DFT-HSE06 gives the Se_P defect (next to 2 Al and 2 In) in InAl₂P₂Sb [Cm, no. 8] (8.33% Se substitution) a computed widest band gap in the vicinity of the Fermi level of 1.624 eV and a computed E_gap (HOMO-LUMO) of 0.000 eV.
When GeO2 (P42/mnm) is measured, the band gap is 4.68 eV (rutile, 10 K, optical absorption). mBEEF predicts that rutile GeO2 [P42/mnm] has a computed widest band gap in the vicinity of the Fermi level of 2.413 eV and a computed E_gap (HOMO-LUMO) of 2.413 eV.
DFT-HSE06 gives Sb substituting for Bi (site 2 of 2) in SrPdBi2O6 [R3] (1 in 8) (remark: doubtful: the cells may differ in a second way, such as a distortion that only some of them made, so their differences needn't come from the stated change) a computed widest band gap in the vicinity of the Fermi level of 1.845 eV and a computed E_gap (HOMO-LUMO) of 1.845 eV.
DFT-PBEsol predicts that the Al_Zn defect (4-fold site) in Zn₄As₂Se [Cmcm, no. 63] (substituted fraction x = 1/16) has a computed widest band gap in the vicinity of the Fermi level of 0.381 eV and a computed E_gap (HOMO-LUMO) of 0.000 eV.
BEEF-vdW gives the Ge_Sn defect in orthorhombic Cd₂SnO₄ (substituted fraction x = 1/4) a computed widest band gap in the vicinity of the Fermi level of 0.738 eV and a computed E_gap (HOMO-LUMO) of 0.738 eV.
GW (G0W0 from r2SCAN) gives Ba₂YB₂O₆Cl [P2₁/m, no. 11] a computed widest band gap in the vicinity of the Fermi level of 6.087 eV and a computed E_gap (HOMO-LUMO) of 6.087 eV.
BEEF-vdW gives the Sn_Si defect in Sr₃VSi₂O₈ [P3̄m1, no. 164] (substituted fraction x = 1/6) (remark: doubtful) a computed widest band gap in the vicinity of the Fermi level of 0.722 eV.
HSE03 predicts that the Bi_Sn defect in Na₂CoSnO₄ (sodium cobalt tin oxide) [P2/m, no. 10] (substituted fraction x = 1/4) has a computed widest band gap in the vicinity of the Fermi level of 1.820 eV, a computed E_gap (HOMO-LUMO) of 0.894 eV, a total magnetic moment per cell of 13 μ_B and a maximum site-projected spin moment of 2.718 μ_B.